With DFT (PBEsol), we obtain for a 2D sheet of SnZn3S2Se2 an energy of formation of -0.4 eV/atom.

With DFT (PBEsol), we obtain for a 2D sheet of HfSeTe an energy of formation of -0.9 eV/atom.

With MACE-MPA-0+D3(BJ) (machine-learned potential), we obtain for CdZn4STe4 (space group Imm2) an energy of formation of -0.5 eV/atom.

Calculations on Ga2AlAs2Sb (space group P3m1) with DFT (PBEsol) yield an energy of formation of -0.3 eV/atom.

Calculations on BiSbTe3 (space group Cm) with PBE+D3(BJ) yield an energy of formation of -0.1 eV/atom.

With DFT (r2SCAN), we obtain for TaMo (space group I41/amd, No. 141) an energy of formation of -0.1 eV/atom.

Calculations on Ag9InSnSb (space group P4mm, No. 99) with DFT (PBE) yield an energy of formation of 0.0 eV/atom.

With MS2, we obtain for Ge2In2Te5 (space group P-3m1, No. 164) (remark: doubtful: it includes the strain energy of another functional's geometry) an energy of formation of -0.2 eV/atom.

Calculations on SnGe4Si (space group C2, No. 5) with DFT (PBEsol) yield an energy of formation of 0.1 eV/atom.

With SevenNet-0 (machine-learned potential), we obtain for SnGeO2 (space group Pnma, No. 62) (remark: doubtful: it includes the strain energy of another functional's geometry) an energy of formation of -1.2 eV/atom.

With PBE+U, we obtain for GdSmNi4B4 (space group P4/mmm) an energy of formation of -0.4 eV/atom.

Calculations on CdHgSeTe (space group P3m1, No. 156) with DFT (PBEsol) yield an energy of formation of -0.3 eV/atom.

With DFT (r2SCAN), we obtain for PbS (space group Cmcm, No. 63) (remark: doubtful: it includes the strain energy of another functional's geometry) an energy of formation of -0.7 eV/atom. Measurements on PbS (Fm-3m) find a formation enthalpy of -100 kJ/mol (298 K).

With DFT (PBE), we obtain for BaSbBr (space group Fmmm) an energy of formation of -1.2 eV/atom.

With DFT (PBE), we obtain for Cs3Ta2NbO9 (space group P-3m1, No. 164) an energy of formation of -2.3 eV/atom.

Calculations on ScFeAl2O6 (space group P-3m1) with rSCAN (remark: not the ground state; doubtful: it includes the strain energy of another functional's geometry) yield an energy of formation of -3.0 eV/atom.

With rSCAN, we obtain for a 2D sheet of TiReS2Se2 (remark: doubtful: it includes the strain energy of another functional's geometry) an energy of formation of -0.9 eV/atom.

With DFT (PBEsol), we obtain for rocksalt MgSe (space group Fm-3m, No. 225) an energy of formation of -1.3 eV/atom. Experiment gives MgSe (Fm-3m) a formation enthalpy of -272 kJ/mol (NaCl type (B1), 298 K).

With SevenNet-l3i5+D3(BJ) (machine-learned potential), we obtain for MgHgZn3S5 (space group R3m, No. 160) an energy of formation of -0.8 eV/atom.

With DFT-LDA, we obtain for HfTi2C3 (space group P-3m1, No. 164) (remark: doubtful: it includes the strain energy of another functional's geometry) an energy of formation of -0.9 eV/atom.

Calculations on Ga2AlP3 (space group Cm, No. 8) (Cm configuration, 39% heteroatomic pairs) with SCAN (remark: doubtful: it includes the strain energy of another functional's geometry) yield an energy of formation of -0.6 eV/atom.

With revTPSS, we obtain for AlVSi2S2 (space group P4mm, No. 99) (remark: doubtful: it includes the strain energy of another functional's geometry) an energy of formation of -0.4 eV/atom.

With RPBE, we obtain for Nb2ZrTiO8 (space group P-42m) (remark: doubtful: it includes the strain energy of another functional's geometry) an energy of formation of -2.6 eV/atom.

Calculations on AlPb2TaO6 (space group Pmm2, No. 25) with DFT (PBE) yield an energy of formation of -2.2 eV/atom.

With rev-vdW-DF2, we obtain for InGa3S4 (space group P3m1, No. 156) an energy of formation of -0.7 eV/atom.

Calculations on Mg5Co9P7 (space group P-6) with DFT (PBEsol) yield an energy of formation of -0.7 eV/atom.

With DFT (PBE), we obtain for hexagonal WSi2 (space group P6422, No. 181) an energy of formation of -0.3 eV/atom. Experiment gives WSi2 (I4/mmm) a formation enthalpy of -22.2 kcal/mol (298 K, listed as formation energy).

With WC, we obtain for LaYTaNbO8 (space group P2, No. 3) (remark: doubtful: it includes the strain energy of another functional's geometry) an energy of formation of -3.3 eV/atom.

With PBEsol+D3(BJ), we obtain for Ga4Te2SeS (space group P3m1, No. 156) (remark: doubtful: it includes the strain energy of another functional's geometry) an energy of formation of -0.4 eV/atom.

With DFT (PBE), we obtain for AuAg2Sb3 (space group Fmm2) (remark: doubtful: it includes the strain energy of another functional's geometry) an energy of formation of 0.2 eV/atom.

With DFT (PBE), we obtain for Ti2N (space group R-3m) an energy of formation of -1.3 eV/atom. As measured, Ti2N (P42/mnm) has a formation enthalpy of -397.4 kJ/mol (handbook value quoted as experimental).

With DFT (PBE), we obtain for Sn2GeSe3 (space group P-3m1) an energy of formation of -0.4 eV/atom.